formula, symmetry, system, functional, remark, average volume per atom [A^3/atom], measured
cubic SrTiO3, Pm-3m, -1% biaxial strain in the (001) plane, DFT-r2SCAN, -, 11.8, unstrained SrTiO3 (Pm-3m): volume = 11.91 Å³/atom (diffraction)
RbLiMgF4, P4/mmm, at 2 GPa, SevenNet-l3i5+D3(BJ) (machine-learned potential), -, 14.5, -
Al2CuAg, "P4/mmm, No. 123", -, MACE-MPA-0 (machine-learned potential), -, 15.0, -
CuNiHf2, "Amm2, No. 38", -0.5% biaxial strain in the (001) plane, DFT-PBE, -, 16.6, -
ScIn2AlN4, Cmmm, -, PET-OMAD-S (machine-learned potential), -, 11.2, -
D022 Al3Nb, -, -, DFT-PBEsol, -, 15.7, -
Sn5SiGe6, "P31m, No. 157", +1% biaxial strain in the (0001) plane, DFT-r2SCAN, -, 27.8, -
wurtzite InAs, "P6_3mc, No. 186", -, DFT (LDA), -, 27.6, InAs (F-43m): volume = 27.79 Å³/atom (diffraction)
TaNaO3, "R3c, No. 161", -, DFT (LDA), doubtful, 11.5, TaNaO3 (Pnma): volume = 12.54 Å³/atom (diffraction)
ZnHgFeCr, "P4mm, No. 99", at 2 GPa, SevenNet-0 (machine-learned potential), not the ground state, 14.5, -
AgNaO, "I4/mmm, No. 139", -, LAK, -, 17.7, volume = 17.43 Å³/atom (diffraction)
Al6CoRh3Ru2, "Pmmm, No. 47", -1% uniaxial strain along [001], MACE-MPA-0 (machine-learned potential), -, 13.2, -
CuRh, "P-6m2, No. 187", -, CHGNet 0.3.0 (machine-learned potential), -, 13.3, -
SnSi3CGe3, "Cm, No. 8", -, GFN1-xTB (tight binding), -, 20.5, -
CuAu-ordered Ga0.5Al0.5As, -, -, DFT (LDA), -, 22.2, -
DyLiS2, "R-3m, No. 166", -, PET-OMat-S (machine-learned potential), -, 20.4, -
Ag2SrAs2, "P4/nmm, No. 129", -, DFT-PBEsol, -, 21.5, -
MoNbS3Se, "P3m1, No. 156", -1% uniaxial strain along [1-100], GFN1-xTB (tight binding), -, 17.2, -
wurtzite GaAs, "P6_3mc, No. 186", -, DFT (LDA), -, 22.0, GaAs (F-43m): volume = 22.59 Å³/atom (diffraction)
WVN2, "Imm2, No. 44", +2.4% uniaxial strain along [001], MACE-MPA-0 (machine-learned potential), -, 9.5, -
24R-ZnS, "R3m, No. 160", +2% uniaxial strain along [0001], CHGNet 0.3.0+D3(BJ) (machine-learned potential), -, 19.7, "unstrained ZnS (16-layer polytype, P63mc): volume = 19.78 Å³/atom (diffraction)"
LiOsO3, R-3c, -1.5% biaxial strain in the (10-10) plane, DFT-PBE, -, 9.9, -
orthorhombic tridymite (SiO2), "C222_1, No. 20", -, DFT-PBE, -, 15.7, volume = 15.08 Å³/atom (diffraction)
GaAlNP, Cm, -1.6% biaxial strain in the (001) plane, MACE-MPA-0 (machine-learned potential), -, 15.1, -
PdAs2, "I4/mmm, No. 139", +1.2% biaxial strain in the (001) plane, vdW-DF-cx, -, 17.9, unstrained PdAs2 (Pa-3): volume = 17.87 Å³/atom (diffraction)
CoNiSi2, Pmn21, -, PET-MAD-S 1.6 (machine-learned potential), -, 11.7, -
ordered Cd0.5Zn0.5F2, "Cmmm, No. 65", at 3 GPa, PBEsol+D3, -, 12.9, -
WTaGe2Si2, "C2/m, No. 12", +3% biaxial strain in the (010) plane, PET-MAD-S 1.6 (machine-learned potential), -, 15.3, -
BAs, "Fm-3m, No. 225", -, revTPSS, -, 11.9, BAs (F-43m): volume = 13.63 Å³/atom (diffraction)
SnPb3Se4, "P4/mmm, No. 123", -, GFN1-xTB (tight binding), -, 25.0, -
Pt7Ga, "Fm-3m, No. 225", -, PET-OMat-S (machine-learned potential), -, 15.5, -
LiZnAuSn, F-43m, -, PET-OMat-S (machine-learned potential), -, 18.2, -